GGA-PBEsol gives Ca3HgF8 (Pm-3m) a longitudinal speed of sound in a polycrystal of 5.301 km/s, a transverse speed of sound in a polycrystal of 2.658 km/s and an elastic Debye temperature of 372.4 K.
WC gives Pd2AuSn2 (P3m1) (remark: doubtful: it includes the strain energy of another functional's geometry) a formation energy of -0.4 eV/atom.
vdW-DF-C09 predicts that NiO2F (C2221) has a density of states within about 0.2 eV of the Fermi level of 0.544 states/eV per atom.
DSH gives ordered Sn0.6Ge0.4S2 (P-3m1) (under biaxial strain of -0.8% in the (0001) plane) a calculated band gap of 1.8 eV.
GGA-PBEsol predicts that Na2H6GeO6 (R-3) has a density of 2.954 g/cm³, a mean distance to the nearest neighbour of 1.250 Å, a lattice constant a of 6.016 Å, a lattice constant c of 11.87 Å and a mean distance from the Na site to its 18 nearest neighbours of 2.741 Å.
HISS predicts that V7Mo (I4/mmm) has a density of states within about 0.2 eV of the Fermi level of 1.054 states/eV per atom.
PET-MAD-S 1.6 (machine-learned potential) predicts that BaCdF4 (Cmc21) has a volume of 17 Å³/atom.
RPA@r2SCAN predicts that TaPtGa (F-43m) has a formation energy of -0.6 eV/atom.
r2SCAN+SOC gives ordered Ba0.5Sr1.5CoPdN (Fmmm) (under biaxial strain of +1% in the (010) plane) a density of states within about 0.2 eV of the Fermi level of 0.411 states/eV per atom, an energy relative to the unstrained cell of 2.530 meV/atom and a mean in-plane stress, positive in tension of 1.931 GPa.
When unstrained BeO (P63mc) is measured, the volume is 6.90 Å³/atom (diffraction). Tersoff (force field) predicts that bromellite (beryllium monoxide) (+3.6% axial strain in the [1-100] direction) has a volume of 8 Å³/atom.
GGA-PBEsol predicts that chalcopyrite-type zinc silicon diphosphide (-3% axial strain in the [110] direction) has a lowest optical phonon at the zone centre (negative if imaginary) of 98.52 cm⁻¹.
When Fe2Si (phase not stated) is measured, the formation enthalpy is -77.9 kJ/mol, or -0.269 eV/atom. GGA-PBEsol gives Fe2Si (P-3m1) a formation energy of -0.5 eV/atom.